HSE06 run on (H3PO)(PI3) (P1) finished: calculated electronic band gap = 2.54 eV
DD-r²SCANH with spin-orbit coupling run on Li2BiO3 (C2) finished: difference between the lowest direct and fundamental band gaps (E_dir − Eg) in DD-r2SCANH = 0.18 eV
HSEsol run on silver palladium chloride (Ag2PdCl4) (C2/m, #12) finished: atomic volume = 23.0 Å^3/atom; vs experimental value: Ag2PdCl4 (Cmce): volume = 23.43 Å³/atom (diffraction)
r2SCAN run on Ba2NbO3N (Cmcm, #63) finished: mass density = 6.23 g/cm³, decomposition energy ΔEd (compound minus competing phases) = -41 meV atom⁻¹, crystal binding energy relative to isolated atoms = 6.06 eV per atom
r2SCAN run on Si3O4BrCl3 (C2) finished: net magnetization = 0.00 μB per atom
PBE run on cubic perovskite RbCaH3 finished: atomic volume = 18.7 Å^3/atom; vs experimental value: volume = 18.80 Å³/atom (diffraction)
r²SCAN+rVV10 run on Ti2N2BrF (P21/m) finished: formation energy per atom = -2.08 eV per atom
r2SCAN run on intermetallic HfIrPtSn (P63/mmc, #194) finished: atomic volume = 18.1 Å^3/atom
r²SCAN+U run on Ni4TeO8 (C2/m, #12) finished: net magnetization = 0.15 μB per atom
r²SCAN+U run on CaFeF5 (C2/c) finished: atomic volume = 14.5 Å^3/atom; vs experimental value: CaFeF5 (P21/c): volume = 14.11 Å³/atom (diffraction)
r2SCAN run on LiEu2In (Fm-3m) finished: atomic volume = 30.9 Å^3/atom
HSE06 run on beta-HfNBr finished: calculated electronic band gap = 2.82 eV
r2SCAN run on SrAg2(CN)4 (I4/mmm, #139) finished: atomic volume = 18.2 Å^3/atom
r²SCAN+rVV10 run on rubidium palladium chloride (RbPdCl3) (Pm-3m, #221) finished: maximum local moment m_max = 0.70 μ_B, net magnetization = 0.00 T, magnetic energy difference ΔE = E_other − EFM (lowest-energy other order) = -38 meV per magnetic atom
r²SCAN+U run on manganese iron fluoride (MnFeF5) (C2, #5) finished: maximum local moment m_max = 4.07 μ_B, net magnetization = 0.00 T, magnetic energy difference ΔE = E_other − EFM (lowest-energy other order) = -97 meV per magnetic atom
r²SCAN+rVV10 run on RuCl2F (Immm, #71) finished: mass density = 4.19 g/cm³, decomposition energy ΔEd (compound minus competing phases) = 26 meV atom⁻¹, crystal binding energy relative to isolated atoms = 3.70 eV per atom, D(EF) = 0.48 per eV per atom
HSE06 run on sodium aluminum fluoride (NaAlF4) (Cmcm, #63) finished: net magnetization = 0.00 μB per atom
r2SCAN run on Sr2FeN2 (C2/m) finished: maximum local moment m_max = 2.59 μ_B, net magnetization = 0.00 T, magnetic energy difference ΔE = E_other − EFM (lowest-energy other order) = -343 meV per magnetic atom
r2SCAN run on intermetallic Sr6NiIn2 (Immm, #71) finished: mass density = 3.93 g/cm³, crystal binding energy relative to isolated atoms = 2.46 eV per atom
r2SCAN run on magnesium aluminum boride (Mg2AlB2) (P-6m2, #187) finished: modulus of elasticity in shear = 53 GPa, Young's modulus = 132 GPa
r²SCAN+rVV10 run on CaB2Se4 (Cccm, #66) finished: atomic volume = 20.7 Å^3/atom
HSE06 run on rock-salt AgBr finished: net magnetization = 0.00 μB per atom
PBE run on intermetallic Mg2NiCu (Fm-3m, #225) finished: formation energy per atom = -0.11 eV per atom
r2SCAN run on rubidium lanthanum europium fluoride (RbLaEuF6) (P-6, #174) finished: atomic volume = 15.8 Å^3/atom
PBE run on Sr2Bi3F13 (Cm) finished: formation energy per atom = -2.88 eV per atom
PBE run on Mn5Pd13Ge2 (Amm2) finished: decomposition energy ΔEd (compound minus competing phases) = 5 meV atom⁻¹
r²SCAN+rVV10 run on PaOF3 (Cmmm, #65) finished: atomic volume = 19.1 Å^3/atom
HSE06 run on cobalt sulfide (Co2S3) (R-3c, #167) finished: calculated direct gap Eg^dir = 0.93 eV
PBE run on BaZnSi2O6 (I4/m) finished: net magnetization = 0.00 μB per atom
HSE06 run on TiFeAs (P4/nmm) finished: calculated electronic band gap = 0.00 eV
PBE run on nickel manganese fluoride (Ni3Mn2F10) (C2/m, #12) finished: net magnetization = 0.53 μB per atom
HSE06 run on La(SeO4)Br (C2/m) finished: calculated electronic band gap = 3.80 eV